Li2H6PtO6 (space group P-3) by MACE-MPA-0+D3(BJ) (machine-learned potential) → volume 7.4 Å³ per atom
face-centered tetragonal indium metal by LDA → volume 24.6 Å³ per atom [experiment: volume 25.49 Å³/atom (diffraction)]
orthorhombic Ta$_5$Mo$_3$ (space group Cmmm, no. 65) by r2SCAN → volume 17.0 Å³ per atom
tetragonal RaAuTeF (space group P4/nmm, no. 129) by r2SCAN → volume 25.8 Å³ per atom
monoclinic InGaBAs$_3$ (space group Cm, no. 8) by PET-MAD-S 1.6 (machine-learned potential) → volume 20.9 Å³ per atom
InGa2NAs2 (space group Imm2) by PET-OMAD-S (machine-learned potential) → volume 19.9 Å³ per atom
Zn4N2BrI (space group R-3m) by r2SCAN → volume 15.6 Å³ per atom
cubic Ca$_3$AlO (space group Pm$\bar{3}$m, no. 221), -0.5% uniaxial strain parallel to [110] by AM05 (remark: doubtful: the k-mesh, or the interpolation on it, may be too coarse) → volume 22.1 Å³ per atom